Calculated properties

With DFT-HSE06, we obtain for La2CuTi4O12 (Cmmm) a largest atomic moment of 0.69 μB, a magnetisation of 0.00 T and a lead of parallel spins over the best other order of -169 meV per magnetic atom.

Calculations on Sc2B (Pmmm) with DFT-r2SCAN (remark: the magnetic order is undecided) yield a largest atomic moment of 0.67 μB, a magnetisation of 0.09 T and a size of the spin polarisation at Fermi level of 27 %.

With DFT-r2SCAN, we obtain for monoclinic Au2MnZr (No. 12) a largest atomic moment of 3.86 μB, a magnetisation of 0.00 T, a size of the spin polarisation at Fermi level of 0.00 % and a lead of parallel spins over the best other order of -183 meV per magnetic atom.

Calculations on trigonal ZnCu2FeCa2As4 (No. 156) with DFT-r2SCAN yield a largest atomic moment of 3.18 μB and a lead of parallel spins over the best other order of -277 meV per magnetic atom.

Calculations on orthorhombic Fe3BaRbO6 (No. 20) with DFT-r2SCAN yield a largest atomic moment of 3.44 μB, a magnetisation of 0.00 T and a lead of parallel spins over the best other order of -508 meV per magnetic atom.

With r²SCAN+U, we obtain for NiInAlO4 (Imma) a largest atomic moment of 1.68 μB, a magnetisation of 0.00 T and a lead of parallel spins over the best other order of -6.2 meV per magnetic atom.

Calculations on rhombohedral ZrFe5O8 (No. 160) with DFT-r2SCAN yield a largest atomic moment of 3.53 μB, a magnetisation of 0.90 T and a lead of parallel spins over the best other order of -113 meV per magnetic atom.

Calculations on Heusler AlVCo2 with DFT-r2SCAN yield a largest atomic moment of 1.12 μB, a magnetisation of 0.50 T, a size of the spin polarisation at Fermi level of 100 % and a lead of parallel spins over the best other order of 106 meV per magnetic atom. In experiments on it, the ordered moment is 0.92 μB (for Co) and the saturation moment per atom is 0.4875 μB.

With r²SCAN+rVV10, we obtain for trigonal Bi4SnCr2 (No. 164) a largest atomic moment of 2.98 μB, a magnetisation of 0.00 T and a size of the spin polarisation at Fermi level of 0.00 %.

With r²SCAN+U, we obtain for Li2CoO2 (I41/acd) a largest atomic moment of 2.41 μB, a magnetisation of 0.00 T and a lead of parallel spins over the best other order of -69 meV per magnetic atom.

Calculations on triclinic K4Cu2(O2)(OH)6·10H2O (No. 2) with r²SCAN+rVV10 yield a largest atomic moment of 0.62 μB, a magnetisation of 0.00 T and a lead of parallel spins over the best other order of -22.8 meV per magnetic atom.

Calculations on orthorhombic Ti3SiO6 (No. 63) with r²SCAN+U yield a largest atomic moment of 0.96 μB, a magnetisation of 0.00 T and a lead of parallel spins over the best other order of -90.6 meV per magnetic atom.